Ir4NdCsSi4 in P4/mmm
functional: r²SCAN
compression modulus: 76 GPa

Bi2Se3O12 in R-3
functional: HSE06
calculated energy band gap: 4.8 eV

WVNaRb4O4F8 in Pmm2, start: r²SCAN
functional: G₀W₀@r2SCAN
minimum direct G0W0 band gap (r2SCAN starting point): 6.69 eV
G₀W₀/r²SCAN gap difference Eg(direct) − Eg(fundamental): 0.06 eV

chalcopyrite GaLiTe2, species: H2O O2
functional: r2SCAN+rVV10
energy released on H2O uptake: 0.73 eV per molecule
H2O mass uptake (step 1): 8.7 %
energy released on O2 uptake: 6.14 eV per molecule
O2 mass uptake (step 1): 9.6 %

Al4ScCsCTe2Se4(112) surface in I-4m2
functional: r²SCAN
surface energy per unit area: 0.5 J/m^2

BeSiAs2 in P-4m2
functional: HSE06
calculated energy band gap: 1.3 eV

CoIrGa2 in P4/mmm
functional: r²SCAN
magnetic moment: 0.0 μB/atom

cubic CeO2
functional: r²SCAN
volume: 13 A^3/atom
experiment: volume 13.20 Å³/atom (diffraction)

K3Mn2F7 in I4/mmm
functional: r2SCAN+rVV10
volume: 15 A^3/atom

TiLi3KO4 in I4_1/a
functional: r2SCAN+rVV10
calculated energy band gap: 5.2 eV

YMn4Al7Te16 in P-4
functional: HSE06
calculated energy band gap: 1.9 eV

Ga2S3 in R-3m
functional: r2SCAN+rVV10
volume: 19 A^3/atom
experiment: Ga2S3 (Cc): volume 21.34 Å³/atom (294 K, diffraction)

Pd5Fe3 in Cmmm
functional: r²SCAN
magnetic moment: 1.4 μB/atom

Ba2MgF6 in I4/mmm
functional: r²SCAN
volume: 15 A^3/atom

CuBeAlSiPN5 in C2221, (111) surface
functional: r²SCAN
remark: may be polar
surface energy per unit area: 2.4 J/m^2

Nb2Ga2GeSi in Amm2
functional: r²SCAN
crystallographic density Dx: 7.45 g/cc
formation energy ΔEcp relative to the most competing phases: 24 meV per atom
cohesive energy Ec: 4.92 eV per atom
density of states at the Fermi energy: 0.21 per eV per atom